Computed values

compound	space group	case	functional	volume [Å³ per atom]	expt.
HfSiO4	I-4m2	+0.75% biaxial strain in the (001) plane	RPBE	11.9	unstrained HfSiO4 (I41/amd): volume = 10.73 Å³/atom (diffraction)
Ba2Ta2O7	Fd-3m	-	revTPSS	14.8	-
CuInP₂Se₆ (CIPSe)	P3̄1c	ε_biax = +0.75% in the (0001) plane	PBE+D3(BJ)	23.0	-
Mn21Ge2C6	Fm-3m	-	PBE	9.9	-
ZnMgNBr	R3m	P = 1 GPa	PBE+D3(BJ)	14.6	-
V₂Cu₃Sb₄	P6₃/mmc	-0.75% strain applied along the [11̄00] axis	PBEsol	17.9	-
NiCo₃Si₈	Cmmm	ε_biax = +1.6% in the (001) plane	PET-MAD-S 1.6 (machine-learned potential)	12.8	-
orthorhombic palladium disulfide	-	-	LDA	17.7	volume = 18.99 Å³/atom (diffraction)
In₄Cu₇Au	P3̄m1	-	r2SCAN	15.4	-
ordered K₀.₅Li₀.₅NbO₃	R3m	ε_biax = +0.8% in the (0001) plane	PET-OMat-S (machine-learned potential)	17.5	-
romarchite (tin monoxide)	-	ε_biax = +1.2% in the (001) plane	PBE+D3(BJ)	17.8	unstrained SnO (P4/nmm): volume = 18.13 Å³/atom (296 K, diffraction)
Ga₂InScO₆	R3	ε_biax = +3% in the (0001) plane	MACE-MPA-0+D3(BJ) (machine-learned potential)	11.4	-
Al₈CuAg₃	C222	ε_biax = +0.8% in the (001) plane	PBE	17.3	-
rock salt thallium(I) bromide	Fm3̄m	-	PBE	38.7	TlBr (Pm-3m): volume = 31.52 Å³/atom (diffraction)
B₆N₅P	P6̄m2	-	rev-vdW-DF2	10.2	-
Cu2SnS3	Cc	-1% biaxial strain in the (001) plane	PET-MAD-S 1.6 (machine-learned potential)	19.7	unstrained Cu2SnS3 (Cc): volume = 20.06 Å³/atom (293 K, diffraction)
theta-aluminum oxide	C2/m	ε_biax = -3% in the (001) plane	PBEsol	9.0	unstrained Al2O3 (C2/m): volume = 9.37 Å³/atom (diffraction)
rutile ruthenium(IV) oxide	-	-	PBEsol	10.3	volume = 10.45 Å³/atom (diffraction)
gaspéite (nickel carbonate)	-	non-spin-polarized	WC	8.6	NiCO3 (R-3c): volume = 9.05 Å³/atom (diffraction)
AlGa₄InP₆	P3m1	-	MACE-MPA-0 (machine-learned potential)	21.9	-
HfZrCSe	R3m	-1.2% biaxial strain in the (0001) plane	PBEsol	15.7	-
NbKO₂S	P4mm	ε_biax = +4.5% in the (001) plane	MACE-MPA-0 (machine-learned potential)	20.5	-
ordered ZrCoSb₀.₇₅P₀.₂₅	P4̄3m	-	PET-OMat-S (machine-learned potential)	18.0	-
Mo₄YN₅	P4/mmm	-	PET-OMAD-S (machine-learned potential)	17.7	-
ordered Si₀.₅Sn₀.₅	Cm	-	SevenNet-l3i5 (machine-learned potential)	27.2	-
CuAuCs₆O₂	P6̄m2	ε_biax = -0.5% in the (0001) plane	MACE-MPA-0 (machine-learned potential)	39.1	-
Ti₃TaSi₄	Pmmm	-1.5% strain applied along the [100] axis	PBEsol	14.4	-
BiScO₃ (bismuth scandate)	R3m	-	PBEsol	14.5	BiScO3 (C2): volume = 13.73 Å³/atom (diffraction)
Al₂NiPt	Pmn2₁	ε_biax = -3% in the (100) plane	PBEsol	13.1	-
δ-titanium nitride	-	ε_biax = +1.5% in the (001) plane	GFN1-xTB (tight binding)	9.3	unstrained TiN (Fm-3m): volume = 9.51 Å³/atom (diffraction)
NbMo2CN2	P3m1	-	MACE-MPA-0 (machine-learned potential)	10.5	-
Mo₂CeCSi₂	P4/mmm	ε_biax = +1.5% in the (110) plane	MACE-MPA-0 (machine-learned potential)	16.5	-